First-principles data

Formula & Symmetry & System & Theory & Remark & Result & experiment \\
\hline
V2TaSn & Cmcm & - & AM05 & - & D(E) averaged from about 0.2 eV below to about 0.2 eV above E_F 0.866 states/eV per atom & - \\
NaGaH4 & F-43m & - & DFT-PBEsol & without LO-TO splitting & top zone-centre optical mode 1833 1/cm & - \\
SnPb3CGe3 & P3m1 & - & HISS+SOC & - & mean atomic volume 26.5 Å³/atom & - \\
face-centered cubic Pd & - & -1.6% uniaxial strain along [111] & DFT-PBEsol & - & mean atomic volume 14.5 Å³/atom & unstrained Pd (Fm-3m): volume 14.75 Å³/atom (diffraction) \\
TiSn & I4/mmm & - & rev-vdW-DF2 & - & D(E) averaged from about 0.2 eV below to about 0.2 eV above E_F 0.985 states/eV per atom; mean Fermi velocity ⟨v_F⟩ 3.105 10⁵ m/s & - \\
FeAuNi & I4mm & - & PET-OMat-S (machine-learned potential) & - & lowest Γ-point phonon frequency excluding acoustic modes (imaginary reported as negative) 106.1 1/cm & - \\
Ag2Zn3Al & R-3m & - & r²SCAN+D3(BJ) & - & D(E) averaged from about 0.2 eV below to about 0.2 eV above E_F 0.260 states/eV per atom & - \\
BaAs3 & C2/m & +1.6% biaxial strain in the (001) plane, other dimensions held & r²SCAN+SOC & - & D(E) averaged from about 0.2 eV below to about 0.2 eV above E_F 0.043 states/eV per atom & - \\
CsK2Sb & Fm-3m & - & DFT (r2SCAN) & - & G_H 9.70 GPa; Hill-averaged Young's modulus 23.83 GPa; elastic stiffness coefficient c11 23.81 GPa; elastic stiffness coefficient c12 10.06 GPa; elastic stiffness coefficient c44 12.21 GPa & - \\
BSe & R-3m & -0.8% biaxial strain in the (0001) plane & rev-vdW-DF2 & - & E_strain 1.810 meV/atom; average in-plane normal stress (+ tensile, − compressive) -2.212 GPa & - \\
Ca2ScIO6 & R3 & - & DFT-PBEsol & - & B_0 131 GPa & - \\
ZnWS4 & C2/c & - & hybrid DFT (HSE06) & - & calculated direct band gap 0.356 eV & - \\
Ca3MgC6 & Pm & - & DFT-PBEsol & - & mean atomic volume 15.4 Å³/atom & - \\
YZnNS & R-3m & - & HLE17 & - & CBM effective mass 0.31 mₑ & - \\
Cs2MoO2S2 & C2/c & -1.2% biaxial strain in the (001) plane & DFT-PBEsol & - & static dielectric constant κ 6.4 & - \\
Nb6MoW3 & Amm2 & - & PET-OMAD-S (machine-learned potential) & - & B_0 195 GPa & - \\